DFT-PBE gives rhombohedral magnesium germanium nitride (R-3m) a computed smallest direct gap of 0.845 eV. When MgGeN2 (Pna21) is measured, the band gap is 4.28 eV (film, optical transmittance). DFT-PBEsol gives tetragonal ordered AlSb₀.₈As₀.₂ (I-4) an E_f of -0.18 eV/atom.